| formula | space group | theory | atomic volume [Å³ per atom] | experimental value |
|---|---|---|---|---|
| GeSi2O6 | C2 | rigid-ion Morse (force field) | 14 | - |
| 15R-ZnS | R3m | PET-OMat-S (machine-learned potential) | 20 | volume 19.85 Å³/atom (15-layer polytype, diffraction) |